Calculated properties

With PBE, we obtain for ZrP2 in Pnma a lattice constant a of 6.504 Å, a lattice constant b of 3.520 Å, a lattice constant c of 8.803 Å, a density of 5.047 g/cm³, a mean distance to the nearest neighbour of 2.602 Å and a shortest distance between two atoms of 2.373 Å. When ZrP2 (Pnma) is measured, a = 6.505, b = 3.517, c = 8.757 Å (diffraction, on the paper's own axes) and the density is 5.098 g/cm³ (X-ray). Calculations on a neutral Ti-on-Zr antisite (site 2 of 2) in HfZr2Ti2N5 in Cm (30-atom cell, from the pure elements) with PBEsol yield a defect formation energy of 0.1 eV. Calculations on ferroelectric orthorhombic ZrO2(100) surface (5.3 Å film) with PBEsol yield an ionization potential of 7.3 eV. With PBEsol, we obtain for CrF2 in P21/c (under -1.2% of biaxial strain in the (100) plane) a lattice constant a of 3.584 Å, a lattice constant b of 4.615 Å and a lattice constant c of 5.446 Å. In experiments on CrF2 (P21/c), a = 3.513, b = 4.713, c = 5.565 Å (293 K, powder XRD, on the paper's own axes). Calculations on ordered Ga0.5Sc0.5N(11-20) surface in R3m (9.9 Å film) with PBE yield an electron affinity of 2.5 eV. With PBE, we obtain for the (010) surface of TaNbC2 in C2/m (14.2 Å film) a density of states within about 0.2 eV of the Fermi level of 0.424 states/eV per atom. Calculations on Ta2Se(100) surface in P4/nmm (6.7 Å film) with r2SCAN yield a density of states within about 0.2 eV of the Fermi level of 0.802 states/eV per atom. With PBE, we obtain for a neutral Ti antisite on the vanadium site (Ti_V) in VTiSi2 in Pmmm (32-atom cell) a mean outward shift of the defect site's first shell of neighbours of 0.035 Å and a largest shift of a host atom of 0.052 Å. Calculations on a freestanding sheet of W3S4Se2 in Cm (1 layer) with PBE+D3(BJ) yield an energy of formation of -0.7 eV per atom. Calculations on Pb incorporated on the Y sublattice (PbY) in Y2O2Te in I4/mmm (10% Pb) with r2SCAN yield a lattice constant a of 3.939 Å, a lattice constant c of 12.71 Å, a mean distance from the doped site to its 4 nearest neighbours of 2.425 Å and a change in volume per atom of 2.759 %. Calculations on neutral Cu in an interstitial position (Cu_i) in diamond-cubic Ge (32-atom cell, from the pure elements) with PBE (remark: doubtful: it includes the strain energy of another functional's geometry) yield a defect formation energy of 1.9 eV. With LDA, we obtain for Ga2AlAs3(100) surface in Imm2 (10.0 Å film) an electron affinity of 4.5 eV.